Calculated properties

Crystal & Symmetry & System & observed & Method & Remark & Computed electronic band gap [eV] \\
\hline
KCrSeTe & R3m & - & - & DFT (LDA) & - & 0.4 \\
YTlSSe & P63mc & (11-20) surface, t_film = 6.0 Å & - & HISS & - & 2.7 \\
Pd3PtZn2 & P4/mmm & - & - & r2SCAN+SOC & - & 0.0 \\
Ni3Sn & P63/mmc & (10-10) surface, t_film = 13.6 Å & bulk Ni3Sn (P63/mmc): band gap 0 eV (a metal, no gap) & DFT-PBEsol & - & 0.0 \\
FePd3Ag & C2/m & - & - & DFT-PBEsol & - & 0.0 \\
Al2GeO5 & Cmcm & (001) surface, 4.7 Å film & - & DFT-r2SCAN & - & 3.1 \\
NaNiO2 & Pmmn & - & - & optB88-vdW & - & 0.0 \\
Ru3Pt2Ag & Cm & (0 1 0) surface, t_film = 6.8 Å & - & DFT-HSE06 & - & 0.0 \\
La3Au2As4 & - & (010)-oriented slab, ~8 Å thick, indexed on the ordered crystal's axes, outermost As replaced by P & - & DFT-HSE06 & - & 0.0 \\
Ni3Ga2Al & P-3m1 & (11-20) surface, t_film = 8.1 Å & - & MVS & - & 0.0 \\
InAlSe2 & Cc & (010) surface, 13.0 Å film & - & BEEF-vdW & - & 1.3 \\
Ti2Pd2InBi & I-42d & - & - & DFT-HSE06 & - & 0.7 \\
MgGa2 & - & (0001)-oriented slab, ca. 10 Å thick, outermost gallium exchanged for indium & - & DFT-r2SCAN & - & 0.0 \\
Y2C & Fd-3m & (0 0 1) surface, t_film = 5.1 Å & bulk Y2C (R-3m): band gap 0 eV (metallic, no gap) & MS0 & doubtful: so small a gap may close between the k-points & 0.1 \\
MnGa2O4 & C2/m & - & - & HISS & not the ground state & 3.8 \\
LiB6C & Amm2 & - & - & MN15-L & - & 1.5 \\
HfAl2Ga & F222 & - & - & DFT-HSE06 & - & 0.0 \\
Zr3MoAl2N2 & P3m1 & (11-20) surface, 7.9 Å film & - & BEEF-vdW & - & 0.0 \\
Mg3V2O8 & R-3m & - & Mg3V2O8 (Cmce): optical gap 3.85 eV (fundamental absorption boundary, optical absorption) & DFT-HSE06 & - & 5.1 \\
Mg2CdHgTe2Se2 & P1 & - & - & B3PW91 & - & 2.2 \\
PtPd3 & P-6m2 & (11-20) surface, 6.8 Å film & - & HSEsol & - & 0.0 \\
YCu2Ga2 & P4/nmm & (1 0 0) surface, t_film = 6.1 Å & - & DFT-HSE06 & - & 0.0 \\
BaSrCu2Si2 & P-3m1 & (11-20) surface, t_film = 4.1 Å & - & DFT-r2SCAN & - & 0.0 \\
Gd2S3 & Pnma & (001) surface, 22.6 Å film & bulk Gd2S3 (phase not stated): band gap 2.55 eV & DFT-HSE06 & - & 1.4 \\
Li2TlAsS4 & I-42m & (1 0 0) surface, t_film = 13.2 Å & - & rev-vdW-DF2 & - & 1.5 \\
In2AlNAs2 & P3m1 & (11-20) surface, t_film = 3.9 Å & - & DFT-HSE06 & - & 2.5 \\
TiRu4Si3 & Pmmm & - & - & DFT-HSE06 & - & 0.0 \\
K2HSBr & P21/m & (0 1 0) surface, t_film = 9.6 Å & - & DFT-r2SCAN & - & 3.7 \\
Li2HgHF6 & C2/m & (1 0 0) surface, t_film = 11.2 Å & - & DFT-HSE06 & doubtful: the gap is so narrow that the bands may be crossed or inverted & 0.1 \\
Zr2Pt2Ga & C2/c & (0 1 0) surface, t_film = 5.6 Å & - & r2SCAN+SOC & - & 0.0 \\
Ni2Sn3 & - & (0001)-oriented slab, film thickness ~12 Å & - & HSE12s & - & 0.0 \\
Ca2PdH4 & I4/mmm & - & - & rev-vdW-DF2 & - & 0.4 \\